Simulation summary

1. FeCo2Pt (space group Cm), -1.5% uniaxial strain along [001]: EAM (force field) volume 12 Å³ per atom
2. wurtzite AlN (space group P63mc), +1% biaxial strain in the (10-10) plane: MACE-MPA-0 (machine-learned potential) volume 11 Å³ per atom [lab value: unstrained AlN (P63mc): volume = 10.43 Å³/atom (diffraction)]
3. PdPt2TiSi4 (space group Pm, monoclinic), (001) biaxial strain, ε = -3%: LDA volume 14 Å³ per atom
4. IrPd3La2Ge4 (space group P4mm, tetragonal): GGA-PBE volume 20 Å³ per atom
5. CoCuAl2 (space group P4/mmm): GGA-PBEsol volume 12 Å³ per atom
6. D019 AlTi3, (0001) biaxial strain, ε = -0.75%: EAM (force field) volume 17 Å³ per atom [lab value: unstrained AlTi3 (P63/mmc): volume = 16.72 Å³/atom (300 K, diffraction)]
7. Al2SiO5 (space group Cmcm, orthorhombic): SevenNet-l3i5 (machine-learned potential) volume 9 Å³ per atom [lab value: Al2SiO5 (P-1): volume = 9.13 Å³/atom (diffraction)]
8. HfNb3Si3Ge (space group Pm), +1% uniaxial strain along [010]: GGA-PBE volume 16 Å³ per atom
9. ZnMgTe2 (space group P3m1, trigonal), (0001) biaxial strain, ε = +1%: PET-OMat-S (machine-learned potential) volume 33 Å³ per atom
10. Cu2FCl (space group P4/mmm), at 8 GPa: r²SCAN volume 13 Å³ per atom
11. GaInSc2N4 (space group P2_1/m, monoclinic), (001) biaxial strain, ε = -1.6%: PET-OMat-S (machine-learned potential) volume 11 Å³ per atom
12. NbRu (space group P-6m2): r²SCAN volume 16 Å³ per atom [lab value: NbRu (P4/mmm): volume = 15.88 Å³/atom (diffraction)]